{"formula": "YBi2O4Br", "sg": "P4/mmm", "measured": "a = 3.868, c = 9.144 Å (diffraction)", "xc": "DFT (PBEsol)", "a [Å]": 3.863, "lattice constant c [Å]": 9.097, "density [g cm⁻³]": 7.962, "⟨dNN⟩ [Å]": 2.396, "mean interatomic distance between bismuth and its 4 nearest neighbouring atoms [Å]": 2.229}
{"formula": "Ge1 Sb2 Se1 Te3", "sg": "R3m", "case": "two-dimensional (2D) nanosheet, 1 layer", "xc": "rev-vdW-DF2", "remark": "doubtful", "E_vac − E_CBM [eV]": 5.11}
{"formula": "Al2 Ga1 Li3 O6", "sg": "C2/m", "case": "(100) surface plane, 4.3 Å film", "xc": "SevenNet-0 (machine-learned potential)", "surface energy σ [J/m²]": 1.72}
{"formula": "β-tin nitride", "sg": "P6₃/m", "case": "(0001) surface plane, 6.9 Å film", "measured": "Sn3N4 (Fd-3m): ionisation energy = 5.9 eV (film)", "xc": "DFT (PBE)", "ionization potential [eV]": 5.33}